First-principles data

Q: What does CAM-B3LYP give for Rb3Nb2AsSe11 [Cc] (on the r2SCAN+rVV10 structure)?
A: The theoretical energy gap is 4.58 eV.

Task: estimate the PBEsol with ACBN0's U's result for SrBi2O6 [P-31m] (on the r2SCAN structure).
Answer: theoretical energy gap 3.00 eV
In experiments on it, the optical gap is 1.93 eV (diffuse reflectance).

Q: What does r2SCANh give for K2WO4 [C2/m]?
A: The theoretical energy gap is 6.07 eV.

Task: estimate the r2SCAN0 result for scheelite-type CaMoO4 [I41/a, #88].
Answer: theoretical energy gap 6.15 eV
As measured, CaMoO4 (I41/a) has a band gap of 4.5 eV (tetragonal scheelite, single crystal, optical absorption).